tetragonal trirutile CrTa2O6: calculated and measured properties

Volume
- calculated, r²SCAN: 11.15 Å³/atom
- calculated, r2SCAN+U: 11.34 Å³/atom
- calculated, PBE+U: 12.09 Å³/atom
- calculated, r2SCAN+rVV10: 11.07 Å³/atom
- calculated, GGA-PBE: 11.54 Å³/atom
- lab: 11.64 Å³/atom (diffraction)

Lattice constant a
- calculated, PBE+U: 4.803 Å
- lab: 4.745 Å (diffraction)

Lattice constant c
- calculated, PBE+U: 9.43 Å
- lab: 9.305 Å (diffraction)